Computed values

Zr-Ni-Zn-Al compound Zr2NiZnAl2 in C2/m, no. 12, -3% biaxial strain parallel to (001)
functional: PET-OMAD-S (machine-learned potential)
E_strained − E_unstrained: 19.86 meV per atom
mean in-plane stress σ∥ (positive = tensile): -6.726 GPa

Na3Cu5O4 in Cm
functional: PBE
cell volume per atom: 14.4 Å³ per atom

Mg3SeTe2 in I-4m2, no. 119
functional: LDA
calculated VBM–CBM gap: 2.23 eV

BaSrRu2O6 (barium strontium ruthenium oxide) in Amm2, no. 38, +1.2% biaxial strain parallel to (001)
functional: PBEsol
cell volume per atom: 12.6 Å³ per atom

ordered W0.5Mo0.5Se2, freestanding sheet, in-plane uniaxial ε = +2.25%, ⊥ shortest lattice translation
functional: PBE
electron affinity (EA): 3.90 eV

Ir-Ag-Cd-Al compound IrAgCd4Al2 in R3m, no. 160
functional: LDA
calculated VBM–CBM gap: 0.00 eV

Ta-Mo compound TaMo in Pm-3m, no. 221
functional: PBEsol
second-order elastic constant C44: 75.02 GPa
directionally averaged bare plasma frequency: 8.129 eV
product of resistivity and electron mean free path, averaged over directions: 6.701 10⁻¹⁶ Ω m²
Poisson's ratio (Hill): 0.336
polycrystalline longitudinal sound velocity: 5.101 km s⁻¹
vt (polycrystal): 2.533 km s⁻¹

PbCl2 in P42/mnm
functional: r²SCAN
cell volume per atom: 33.6 Å³ per atom
measured: PbCl2 (Pnma): volume 25.91 Å³/atom (diffraction)

Li5Ni2Fe5O12 (lithium nickel iron oxide) in C2, no. 5
functional: r²SCAN
magnetic moment: 0.38 μB/atom

SiVN2F2 in Pm
functional: HSE03
magnetic moment: 0.17 μB/atom

Au2SrSnO4 (gold strontium tin oxide) in P-3m1, no. 164
functional: BLYP
calculated VBM–CBM gap: 0.00 eV

V2Cr2BP2 in P-62m
functional: PBE
magnetic moment: 0.09 μB/atom

SiTeZr in P4/nmm, no. 129
functional: PET-OMat-S+D3(BJ) (machine-learned potential)
cell volume per atom: 20.3 Å³ per atom
measured: volume 21.66 Å³/atom (295 K, diffraction)

Au3Sn3Si (gold tin silicide) in Cm, no. 8
functional: PET-OMat-S (machine-learned potential)
frequency of the lowest Γ-point optical mode (negative values denote imaginary frequencies): 33.08 cm⁻¹

MgZnO2 in P4/mmm, -1.6% uniaxial strain along [110]
functional: PBE
⟨ε⊥⟩: 0.543 %

YSc2AlN4 (yttrium scandium aluminum nitride) in I-4m2, no. 119, +1.5% biaxial strain parallel to (001)
functional: PBEsol
lattice parameter along the a axis: 4.612 Å
c-axis length: 8.831 Å
mass density: 4.629 g/cc
mean nearest-neighbour distance: 2.165 Å
shortest Sc–neighbor distance in the first coordination shell: 2.136 Å
longest Sc–neighbour distance in the first coordination sphere: 2.308 Å

ordered Sb2S0.5Se2.5, freestanding sheet
functional: rVV10
ionization potential (IP): 5.40 eV

FeMnB8 (iron manganese boride) in P2/m, no. 10
functional: PBEsol
formation energy: -0.27 eV per atom

AgAlSSe in R3m, no. 160, -3% biaxial strain parallel to (0001)
functional: PET-OMAD-S+D3(BJ) (machine-learned potential)
frequency of the lowest Γ-point optical mode (negative values denote imaginary frequencies): 38.70 cm⁻¹

K2NaGaP2 (potassium sodium gallium phosphide) in Ibam, no. 72
functional: PBEsol
me*: 0.16 m₀

AlBNP in Cm
functional: r²SCAN
lattice parameter along the a axis: 12.21 Å
b lattice parameter: 3.152 Å
c-axis length: 5.074 Å
mass density: 2.859 g/cc
mean nearest-neighbour distance: 1.795 Å
cell angle beta (conventional cell): 100.1 degrees

AsClMn2 in P3m1, no. 156
functional: PBEsol
remark: not the ground state
cell volume per atom: 23.3 Å³ per atom

Li2NbSbSe6 in R-3, no. 148
functional: PBE
remark: without LO-TO splitting
highest Γ-point phonon frequency: 264 cm⁻¹

SnHf3O8 (tin hafnium oxide) in P3m1, no. 156
functional: PBEsol
cell volume per atom: 29.5 Å³ per atom